Calculations on Ir₂Ni in P3̄m1, no. 164 (uniaxially strained by -1% along [112̄0]) with LDA yield a magnetic moment of 0.00 μB per atom.
With PBEsol, we obtain for BaLaCu₂Zn₂ in P3̄m1, no. 164 a single-crystal elastic constant C33 of 48.66 GPa, a single-crystal elastic constant C44 of 16.24 GPa, a direction-averaged ωp of 4.389 eV, an intraband plasma frequency ωp (E ∥ ab) of 4.894 eV, a Drude ħω_p (c-axis component) of 3.143 eV and a ρ × λ (directional average) of 14.43 10⁻¹⁶ Ω m².
With r2SCAN, we obtain for NaSr₂AcTe₂Se₂ in P2/m, no. 10 (uniaxially strained by +2% along [010]) a longest center-to-vertex distance in the Se coordination polyhedron of 3.373 angstrom and a mean transverse strain ε_trans of -0.492 %.
Calculations on Cr3Si in Pm-3n (-3.6% biaxial strain in the (001) plane) with HSE06 (remark: without LO-TO splitting) yield a highest phonon wavenumber at q = 0 (without LO–TO splitting) of 508 cm^-1.
Calculations on AuRhTe₂ in R3̄m, no. 166 with AM05 yield a calculated E_gap of 0.00 eV.
With r2SCAN, we obtain for In₂Al₂N₃As in Pmm2, no. 25 a formation enthalpy of -0.51 eV/atom.
With EAM (force field), we obtain for Ti2PtAl3 in R-3m (remark: doubtful: it relaxed to a cell whose proportions differ from the given one's by over 8%) a bulk modulus B of 96 GPa.
Calculations on Ag₂HgSnS₄ in I4̄2m, no. 121 with PET-OMat-S (machine-learned potential) yield a single-crystal elastic constant C44 of 22.06 GPa, a highest Γ-point phonon frequency of the simulation cell of 308.8 cm^-1, a Poisson's ratio from the Hill-averaged bulk and shear moduli of 0.361, a longitudinal sound speed in the polycrystalline material of 3.609 km/s, a transverse acoustic velocity vT in polycrystalline form of 1.685 km/s and an elastic Debye temperature θD of 192.2 K.
With PET-OMAD-S (machine-learned potential), we obtain for Ti₃NbN₄ in I4/mmm, no. 139 a minimum optical phonon frequency ω_min at the Γ point (imaginary modes negative) of 28.76 cm^-1.
With PET-OMat-S (machine-learned potential), we obtain for TaNb5Ir2 in I4/mmm an atomic volume of 17.4 Å^3/atom.
Calculations on In₃GaS₃Se₃ in R3, no. 146 with PBEsol+D3(BJ) yield an atomic volume of 21.9 Å^3/atom.
With PET-OMat-S (machine-learned potential), we obtain for In₄GaN₅ in I4̄, no. 82 (remark: without LO-TO splitting) a highest phonon wavenumber at q = 0 (without LO–TO splitting) of 571 cm^-1.
With PBEsol, we obtain for HfZn₂Si in P4/mmm, no. 123 a minimum optical phonon frequency ω_min at the Γ point (imaginary modes negative) of 114.6 cm^-1, a phonon contribution to the basal-plane electrical resistivity at 300 K of 10.46 micro-ohm cm, a phonon-limited resistivity along the c axis at 300 K of 14.73 micro-ohm cm, a λep of 0.378 and an electron MFP at 300 K of 10.56 nm.
Calculations on Sr₄Ga₆O₁₂Te in I4̄3m, no. 217 with PBEsol yield a formation enthalpy of -2.21 eV/atom.
With evGW0@PBEsol, we obtain for Zn₂SnSe₄ in I4̄2m, no. 121 a calculated E_gap of 2.18 eV.
Calculations on MgZn5S4Te2 in Cm with r2SCAN yield a calculated density of 4.431 g/cm3, an average nearest-neighbor distance ⟨dNN⟩ of 2.403 angstrom, a lattice parameter along the a axis of 14.89 angstrom, a unit-cell edge length b of 4.029 angstrom, a cell parameter along the c axis of 9.538 angstrom and a ∠(a, c) of the conventional cell of 105.9 deg.
With PET-OMAD-S (machine-learned potential), we obtain for Zr₅VN₆ in P3̄m1, no. 164 (remark: not the ground state) a bulk modulus B of 249 GPa.
With HSE06, we obtain for MgBePH in P3m1, no. 156 an atomic volume of 12.0 Å^3/atom.
With PET-OMAD-S (machine-learned potential), we obtain for Ag₂HgSiSe₄ in I4̄2m, no. 121 an atomic volume of 25.1 Å^3/atom.
With vdW-DF3-opt2, we obtain for Sr₂MgZnN in P4/mmm, no. 123 an atomic volume of 23.6 Å^3/atom.
Calculations on hcp Rh (under 4 GPa pressure) with PBEsol yield an out-of-plane (c-axis) ρλ product of 2.638 10⁻¹⁶ Ω m².
With HISS, we obtain for MnSn in P6/mmm, no. 191 (remark: doubtful; without LO-TO splitting) a highest phonon wavenumber at q = 0 (without LO–TO splitting) of 239 cm^-1.
Calculations on BeHgGeS₄ in I4̄, no. 82 with v2-sregTM yield a calculated E_gap of 1.91 eV.
Calculations on ZrP₂O₆F₂ in P3̄m1, no. 164 ((0001)-plane biaxial strain: +3%) with SevenNet-0+D3(BJ) (machine-learned potential) (remark: without LO-TO splitting) yield a highest phonon wavenumber at q = 0 (without LO–TO splitting) of 1054 cm^-1.
With HSE06, we obtain for InAl₃AsSb₃ in Cm, no. 8 ((001)-plane biaxial strain: +3%) (remark: without LO-TO splitting) a highest phonon wavenumber at q = 0 (without LO–TO splitting) of 325 cm^-1.
Calculations on FrNa₂AsS₄ in I4̄2m, no. 121 with PET-MAD-S 1.6 (machine-learned potential) (remark: without LO-TO splitting) yield a highest phonon wavenumber at q = 0 (without LO–TO splitting) of 390 cm^-1.
With HSE06, we obtain for Ca₃GaN₃ in P4/mmm, no. 123 a formation enthalpy of -0.64 eV/atom.
With LDA, we obtain for Ca₄H₅F₃ in P4̄3m, no. 215 a static εr of 8.5.
Calculations on GaAl₂PAs₂ in I4̄m2, no. 119 with vdW-DF3-opt1 yield an atomic volume of 22.0 Å^3/atom.
In experiments on CdTe (F-43m), the volume is 34.01 Å³/atom (diffraction). Calculations on cinnabar-type CdTe with PET-MAD-S 1.6 (machine-learned potential) yield an atomic volume of 31.4 Å^3/atom.
With PBEsol, we obtain for AuInGa₂ in P4/mmm, no. 123 a ρλ figure of merit for basal-plane transport of 7.819 10⁻¹⁶ Ω m², an out-of-plane (c-axis) ρλ product of 8.131 10⁻¹⁶ Ω m², a Poisson's ratio from the Hill-averaged bulk and shear moduli of 0.440, a longitudinal sound speed in the polycrystalline material of 2.776 km/s, a transverse acoustic velocity vT in polycrystalline form of 0.911 km/s and an elastic Debye temperature θD of 115.0 K.
With PET-OMat-S (machine-learned potential), we obtain for Al3Co2 in P-3m1 an atomic volume of 13.7 Å^3/atom.